Calculations on Al$_{3}$AsSb$_{2}$ in No. 156 ([0001], [1-100] shear strain component = +3%) with PBEsol yield a calculated smallest direct gap of 0.346 eV.
With HSE06, we obtain for tetragonal PbTiO3 in P4mm a calculated smallest direct gap of 3.574 eV.
When unstrained ZnSe (wurtzite, P63mc) is measured, the band gap is 2.83 eV (300 K, direct). Calculations on ZnSe in P63mc (on the lattice of ZnS) with PBE0 yield a calculated smallest direct gap of 3.729 eV.
Experiment gives WSe2 (P63/mmc) a smallest direct gap of 1.69 eV (as the energy of the A exciton, extrapolated to 0 K, by reflectance contrast spectroscopy, on a flake 20 nm thick). With HSE06@PBE, we obtain for 2H-WSe$_{2}$ (under biaxial strain of -1.5% in the (0001) plane) a calculated smallest direct gap of 2.334 eV.
Calculations on a two-dimensional crystal of Sb$_{2}$S$_{3}$ (strained +2.4% along both in-plane axes) with HSE06@PBE yield a calculated smallest direct gap of 2.033 eV.
With PBE0, we obtain for CuAgCl2 in P-4m2 a calculated smallest direct gap of 2.098 eV.
With PBE0@PBE, we obtain for AgAuS in No. 63 a calculated smallest direct gap of 1.866 eV.
In the lab, Al0.75Ga0.25N (alloy, wurtzite, P63mc) shows a band gap of 5.25 eV (film, 300 K, deep-UV photoluminescence). With HSE06@PBE, we obtain for GaAl$_{3}$N$_{4}$ in No. 215 (-3% biaxial strain parallel to (001), zero out-of-plane strain) a calculated smallest direct gap of 4.651 eV.
With PBE0, we obtain for BaCaHf2O6 in Pmm2 a calculated smallest direct gap of 6.105 eV.
With HSE06@PBE, we obtain for Mg6N2PSb in P4/mmm (-3.6% uniaxial strain along [110]) a calculated smallest direct gap of 1.761 eV.
Calculations on a two-dimensional crystal of Al$_{2}$SeS with PBE yield a calculated smallest direct gap of 2.710 eV.
Measurements on unstrained SiO2 (P42/mnm) find an optical gap of 8.75 eV (single crystal, 290 K, optical absorption threshold). With HSE06@PBE, we obtain for high quartz (SiO$_{2}$) (-1.5% axial strain in the [1-100] direction) a calculated smallest direct gap of 7.611 eV.